Calculated properties

Measurements on RuGa2 (Fddd) find a band gap of 0.42 eV (thermal gap). When RuGa2 (space group Fddd) is calculated with HSEsol, the theoretical bandgap is 0.59 eV.
When Pb2MgBr6 (space group P-3m1) is calculated with WC, the volume per atom is 30.4 Å^3/atom.
When Cu₃Ir (space group Fm3̄m, #225) is calculated with r2SCAN, the formation energy is 0.17 eV atom⁻¹.
In the lab, Ru (P63/mmc) shows a volume of 13.55 Å³/atom (diffraction). We ran LDA on face-centered cubic Ru and found that its volume per atom is 13.1 Å^3/atom.
When TaNb3Co8 (space group R3m) is calculated with PET-OMat-S (machine-learned potential), the lowest ω_opt(Γ) (< 0 if imaginary) is 20.89 cm^-1.
We ran PBE on PdCoFe₂ (space group P4/mmm, #123) (-3.6% biaxial strain in the (001) plane, other dimensions held) and found that its D(E) averaged from about 0.2 eV below to about 0.2 eV above EF is 0.817 states/eV per atom, its average Fermi velocity is 3.111 10⁵ m/s, its degree of spin polarisation around EF is -61.70 %, its maximum site-projected spin moment is 2.742 μ_B and its direction-averaged in-plane stress σip (positive for tension) is -15.41 GPa.
Experimentally, unstrained SnS2 (CdI2 type, P-3m1) has a smallest direct gap of 2.88 eV (single crystal, forbidden direct transitions, optical absorption). When berndtite (SnS₂) (space group P3̄m1, #164) (+1.6% biaxial strain in the (0001) plane, other dimensions held) is calculated with B3LYP, the theoretical minimum direct band gap is 2.563 eV.
When SnSi₄Ge₅ (space group I4̄m2, #119) is calculated with LDA, the formation energy is 0.06 eV atom⁻¹.
When Mg3ZnO4 (space group Cmmm) (-3% biaxial strain in the (001) plane) is calculated with PBEsol, the distance from Mg to its farthest first-shell neighbor is 2.102 Å and the strain along the (001) plane normal is 1.812 %.
We ran MACE-MPA-0 (machine-learned potential) on HgLi₃ (space group Fm3̄m, #225) (+1.6% biaxial strain in the (110) plane) and found that its E_strained − E_unstrained is 1.434 meV atom⁻¹ and its direction-averaged in-plane stress σip (positive for tension) is 0.789 GPa.
When PtCu (space group Cmmm) is calculated with PW91, the average Fermi velocity is 7.452 10⁵ m/s.
We ran PBEsol on aktashite (Hg₃Cu₆As₄S₁₂) (-1% uniaxial strain along [0001]) and found that its direction-averaged hole mass mh (harmonic mean) is 0.213 m_0, its E_strained − E_unstrained is 0.537 meV atom⁻¹ and its uniaxial stress (+ tensile, − compressive) is -0.854 GPa.
We ran r2SCAN on GaBAsSb (space group R3m, #160) (at 7.5 GPa) and found that its D(E) averaged from about 0.2 eV below to about 0.2 eV above EF is 0.316 states/eV per atom and its average Fermi velocity is 9.983 10⁵ m/s.
As measured, CsCl (Pm-3m) has a band gap of 8.3 eV. When β-CsCl is calculated with PBEsol, the theoretical minimum direct band gap is 4.807 eV.
When Fe2PBi (space group P-6m2) is calculated with PBE (remark: doubtful), the volume per atom is 15.8 Å^3/atom.
We ran LDA on a sheet of ZnO and found that its average nearest-neighbor distance is 2.025 Å, its thickness d from the bottommost to the topmost atom is 2.247 Å, its lattice constant a is 2.863 Å and its average Zn-site bond length (5 nearest neighbors) is 2.059 Å.
We ran PBE on LiNaSb₂F₁₂ (space group R3̄m, #166) (on the lattice of NaLiAs2F12) (remark: doubtful) and found that its direction-averaged hole mass mh (harmonic mean) is 3.587 m_0.
When Ni2Cu3Al (space group Pm) (+2.4% biaxial strain in the (001) plane) is calculated with PET-OMat-S (machine-learned potential), the E_strained − E_unstrained is 11.43 meV atom⁻¹ and the direction-averaged in-plane stress σip (positive for tension) is 6.078 GPa.
We ran PBE on FeCo2Si6 (space group P-3m1) (-2% uniaxial strain along [0001]) and found that its D(E) averaged from about 0.2 eV below to about 0.2 eV above EF is 0.518 states/eV per atom.
We ran PBEsol on Al₄NiCoIr₂ (space group P4/mmm, #123) and found that its D(E) averaged from about 0.2 eV below to about 0.2 eV above EF is 0.416 states/eV per atom, its degree of spin polarisation around EF is 16.77 % and its maximum site-projected spin moment is 0.392 μ_B.
We ran PET-OMat-S (machine-learned potential) on Ga₃Ti₂ (space group P4/m, #83) and found that its formation energy is -0.46 eV atom⁻¹.
When Ti₂HfPb₃O₉ (space group Pmm2, #25) is calculated with SevenNet-l3i5 (machine-learned potential), the Hill-averaged shear modulus GH is 28.53 GPa, the polycrystalline Young's modulus (Hill) is 74.71 GPa, the Hill-averaged Poisson ratio is 0.309, the isotropic aggregate VP is 3.536 km/s, the S-wave velocity of the polycrystalline material is 1.858 km/s and the Debye characteristic temperature from elastic data is 257.1 K.
As measured, SnO2 (P42/mnm) has a band gap of 3.7 eV (n-type). When rutile SnO2 (space group P42/mnm) (+1% biaxial strain in the (001) plane) is calculated with HSE06@PBE, the theoretical bandgap is 2.62 eV.
When Cd₄SeTe₃ (space group Pm, #6) is calculated with LDA, the volume per atom is 32.0 Å^3/atom.